{"compound": "orthorhombic HfNb3O8", "space_group": "Pmmm, #47", "method": "r²SCAN", "density [g/cm³]": 6.752, "mean distance to the nearest neighbour [Å]": 2.031, "lattice constant a [Å]": 3.020, "lattice constant b [Å]": 6.865, "lattice constant c [Å]": 6.941, "mean distance from the Hf site to its 6 nearest neighbours [Å]": 2.058}
{"compound": "ThPb", "space_group": "I41/amd", "method": "r²SCAN", "density [g/cm³]": 11.85, "mean distance to the nearest neighbour [Å]": 3.311, "lattice constant a [Å]": 4.683, "lattice constant c [Å]": 11.23, "shortest distance from Pb to another atom [Å]": 3.311, "experiment": "density = 12.51 g/cm³ (tetragonal, related to α-ThSi2, X-ray density, X-ray powder diffraction), a = 4.545, c = 11.288 Å (diffraction)"}